First-principles data

revTPSS run on RbPb2Cl5 (P21/c) finished: energy of formation = -1.41 eV/atom
optB88-vdW run on C16 NiZr2 finished: energy of formation = -0.36 eV/atom; vs measured: formation enthalpy = -93.61 kJ/mol (298 K, direct synthesis calorimetry)
PET-OMat (a learned potential that was trained on PBE), at its own relaxed structure and not DFT's run on Rh2VSn (I4/mmm) finished: energy of formation = -0.40 eV/atom
PBE run on H3KO6Se2 (Pbcn, No. 60) finished: energy of formation = -1.05 eV/atom; vs measured: formation enthalpy = -1329.1 kJ/mol (polycrystal, 298.15 K, solution calorimetry)